Calculated properties

According to DFT (r2SCAN), Mo2GeSi3 (Cm) has an electron-phonon coupling constant λ of 0.091 and an electrons' mean free path at 300 K of 34.98 nm.
According to PBEsol+SOC, lead manganese fluoride (PbMnF6) (R-3m, #166) has a largest spin moment on one atom of 2.673 μB and a largest orbital moment on one atom, in size of 0.023 μB.
According to DFT (PBEsol), lanthanum zinc antimonide (LaZn2Sb) (P4/mmm, #123) has a density of states within about 0.2 eV of the Fermi level of 0.463 states/eV per atom, a mean Fermi velocity of 5.716 10⁵ m/s, a shear modulus (Hill average) of 34.30 GPa, a Young's modulus (Hill average) of 86.56 GPa, an elastic constant C11 of 114.2 GPa and an elastic constant C12 of 63.53 GPa.
At the hybrid DFT (HSE06) level, cesium scandium telluride (CsScTe2) (P6_3/mmc, #194) (remark: without LO-TO splitting) shows a highest zone-center phonon of 248 cm-1.
According to rev-vdW-DF2, HfNbTi2C4 (Pmm2) has a density of states within about 0.2 eV of the Fermi level of 0.249 states/eV per atom.
At the B3LYP+SOC level, Ca4N2BrI (R-3m) shows a volume of 22.3 Å³/atom.
According to DFT (LDA), Ir4Cu5Pd intermetallic (P2/m, #10) has a calculated band gap of 0.00 eV.
According to hybrid DFT (HSE06), ThCr2Si2-type LaCo2P2 (I4/mmm, #139) (at 2 GPa) has a density of states within about 0.2 eV of the Fermi level of 0.430 states/eV per atom, a spin polarisation near the Fermi level of 10.53 % and a largest spin moment on one atom of 0.904 μB. As measured, LaCo2P2 (I4/mmm) at ambient pressure has an ordered moment of 0.46 μB (single crystal, for Co, 2 K, spontaneous magnetisation per Co).